Compound; Symmetry; System; expt.; Method; Result
MnB2; P6/mmm; -1.5% biaxial strain in the (0001) plane; unstrained MnB2 (P6/mmm): ordered moment 2.6 μB (powder, for Mn, neutron diffraction); LDA; "electronic DOS in a window of about ±0.4 eV centered on the Fermi energy 0.247 states/eV per atom; maximum atom-resolved spin moment 2.371 μB"
CdV2O6; #225; at 20 GPa; CdV2O6 (C2/m) at ambient pressure: density 4280 kg/m³; PBE; "a-axis lattice constant 7.277 Å; density 5.349 g cm⁻³; avg. NN distance rNN 1.903 Å; shortest V nearest-neighbour distance 1.819 Å; maximum first-shell V–neighbour separation r_max 1.819 Å; dilatation ΔV/V -8.296 %"
Ga4As3Bi; P-4m2; -; -; PBE; "a-axis lattice constant 4.181 Å; length of lattice vector c 11.88 Å; density 5.696 g cm⁻³; avg. NN distance rNN 2.543 Å"
MgCdHgSe3; #156; -; -; r2SCAN; orientationally averaged effective hole mass (harmonic average) 0.196 m₀
Fe5Mn3Pt2; R-3m; -; -; MACE-MPA-0 (machine-learned potential); atomic volume 12.8 Å^3/atom
Fe; Im-3m; started as Fmmm; C12 135.4 GPa (single crystal, 300 K), C44 116 GPa (α, 298 K), ordered moment 2.2 μB (for Fe, neutron scattering); PBEsol; "C12 177.4 GPa; C44 125.9 GPa; maximum atom-resolved spin moment 2.167 μB; ΔE vs. BCC -2.55 meV atom⁻¹"
VNb3N4; R-3m; at 4 GPa; -; PBE; "a-axis lattice constant 3.063 Å; length of lattice vector c 30.02 Å; density 7.876 g cm⁻³; avg. NN distance rNN 2.155 Å; shortest V nearest-neighbour distance 2.097 Å; maximum first-shell V–neighbour separation r_max 2.097 Å"
Ge2BiSbSe5; #160; -; -; LDA; formation energy from the elements -0.22 eV/atom